First-principles data

Task: estimate the HSE12 result for orthorhombic Sc3GeSe2 (Immm) (under uniaxial strain of +3% in the [100] direction).
Answer: calculated bandgap energy 0.0 eV

Task: estimate the PBEsol result for orthorhombic Rb4AuCl3 (rubidium gold chloride) (Cmmm) (fixed Rb4AuBr3 cell) (remark: without LO-TO splitting).
Answer: highest-frequency Γ mode without LO–TO splitting 114 cm^-1

Task: estimate the PBEsol result for trigonal Cs2CaO2 (cesium calcium oxide) (P-3m1) (remark: without LO-TO splitting).
Answer: highest-frequency Γ mode without LO–TO splitting 404 cm^-1

Q: What does MACE-MPA-0 (machine-learned potential) give for cubic Pb3SnO (lead tin oxide) (Pm-3m) (remark: without LO-TO splitting)?
A: The highest-frequency Γ mode without LO–TO splitting is 85 cm^-1.

Q: What does r2SCAN give for cubic Nb-Co-Ni-Al compound NbCoNiAl (F-43m) (under uniaxial strain of +1% in the [111] direction)?
A: The net magnetic moment μ is 0.4 μB per atom.

Task: estimate the PBEsol result for Mo3PtSe8 (R-3).
Answer: calculated bandgap energy 0.0 eV

Task: estimate the GFN1-xTB (tight binding) result for zinc-blende InN.
Answer: atomic volume 17 Å^3/atom
Experiment gives InN (P63mc) a volume of 15.39 Å³/atom (diffraction).

Q: What does r²SCAN+rVV10 give for SnMo2S5Se (Cm)?
A: The mass density is 4.877 g/cm3, the ⟨dNN⟩ is 2.457 Å, the lattice parameter along the a axis is 13.75 Å, the b is 3.339 Å, the lattice constant c is 8.721 Å and the lattice angle β of the conventional cell is 110.7 deg.

Q: What does PBEsol give for VB3 (R-3m)?
A: The elastic tensor component C33 is 263.0 GPa, the elastic tensor component C44 is 222.1 GPa, the Poisson's ratio (Hill) is 0.206, the polycrystalline longitudinal sound velocity is 10.80 km/s, the isotropic aggregate VS is 6.567 km/s and the elastic Debye temperature θD is 1070 K.

Q: What does r2SCAN give for tetragonal LaCo2Sn2B (lanthanum cobalt tin boride) (P4/mmm) (fixed LaCo2Ga2B cell)?
A: The electronic density of states near the Fermi level (within about 0.2 eV) is 0.340 states/eV per atom, the spin polarization P close to the Fermi level is -37.67 % and the maximum local spin moment is 0.821 μ_B.

Q: What does HSE06 give for TiWC (Pmn21) (remark: doubtful: it includes the strain energy of another functional's geometry)?
A: The ΔHf is -0.6 eV per atom.

Task: estimate the PBEsol result for rhombohedral KTaF6 (potassium tantalum fluoride) (R-3).
Answer: lowest q = 0 optical phonon frequency ν_opt (minus sign if imaginary) 20.37 cm^-1, direction-averaged optical dielectric constant 1.731, directionally averaged long-wavelength refractive index 1.316 and linear birefringence (e-ray index minus o-ray index) 0.000

Q: What does BEEF-vdW give for InGa3N3As (Cm)?
A: The atomic volume is 15 Å^3/atom.

Q: What does LDA give for Zr3VCN (Imm2)?
A: The electronic density of states near the Fermi level (within about 0.2 eV) is 0.557 states/eV per atom.

Q: What does PET-MAD-S 1.6+D3(BJ) (machine-learned potential) give for SiBr4 (I-42m)?
A: The lowest q = 0 optical phonon frequency ν_opt (minus sign if imaginary) is 41.48 cm^-1.

Q: What does r2SCAN give for K3Ag3Bi2 (R-3m)?
A: The total (electronic + ionic) dielectric constant is 14.

Task: estimate the r2SCAN result for hexagonal La2O3 (P-3m1) (under uniaxial strain of +2% in the [1-100] direction).
Answer: mean transverse normal strain -0.804 %

Q: What does SevenNet-0 (machine-learned potential) give for monoclinic Ti6AlIn2N3 (titanium aluminum indium nitride) (C2/m)?
A: The isotropic aggregate VS is 3.025 km/s and the elastic Debye temperature θD is 418.2 K.

Task: estimate the HSE12 result for tetragonal Ta-Rh compound Ta5Rh (P4/mmm) (+1% (001) biaxial strain).
Answer: calculated bandgap energy 0.0 eV

Task: estimate the MACE-MPA-0 (machine-learned potential) result for orthorhombic ordered BaSn0.5Ge0.5 (Amm2) (+0.75% (001) biaxial strain).
Answer: atomic volume 37 Å^3/atom

Task: estimate the PET-OMat-S (machine-learned potential) result for Ta5NbC4 (P4/m).
Answer: ΔHf -0.2 eV per atom

Q: What does PBEsol give for hexagonal NaBC (P-6m2)?
A: The atomic volume is 9 Å^3/atom.

Task: estimate the PBEsol result for rhombohedral V2IrC (vanadium iridium carbide) (R3m) (under uniaxial strain of -0.5% in the [11-20] direction).
Answer: lowest q = 0 optical phonon frequency ν_opt (minus sign if imaginary) 115.6 cm^-1

Task: estimate the r2SCAN result for tetragonal Li2MgSnSe4 (lithium magnesium tin selenide) (I-4).
Answer: hole effective mass (harmonic mean over directions) 0.603 m_e

Task: estimate the SCAN+rVV10 result for tetragonal POCl (P4/nmm).
Answer: hole effective mass (harmonic mean over directions) 0.706 m_e

Q: What does PBEsol give for MoSiC2 (R3m)?
A: The bulk modulus B is 223 GPa.

Task: estimate the r2SCAN result for orthorhombic MgSiN2 (Pna21) (under uniaxial strain of -1.2% in the [100] direction).
Answer: lowest q = 0 optical phonon frequency ν_opt (minus sign if imaginary) 223.8 cm^-1, direction-averaged optical dielectric constant 4.073 and directionally averaged long-wavelength refractive index 2.018

Q: What does HSE06 give for GaSbAs2 (R-3m)?
A: The calculated bandgap energy is 0.0 eV.

Task: estimate the HISS result for cubic Rh-In compound Rh3In (Pm-3m) (fixed Pt3In cell).
Answer: lowest q = 0 optical phonon frequency ν_opt (minus sign if imaginary) 120.3 cm^-1

Task: estimate the PET-OMAD-S (machine-learned potential) result for tetragonal CaRhGe3 (calcium rhodium germanide) (I4mm).
Answer: ΔHf -0.6 eV per atom

Q: What does r2SCAN give for monoclinic ordered Cd0.4Zn0.6O (Cm) (under uniaxial strain of +1.2% in the [100] direction)?
A: The lowest q = 0 optical phonon frequency ν_opt (minus sign if imaginary) is 57.02 cm^-1.

Q: What does r2SCAN give for trigonal Fe-Al compound Fe7Al2 (P-3m1) (+2.4% (0001) biaxial strain)?
A: The atomic volume is 13 Å^3/atom.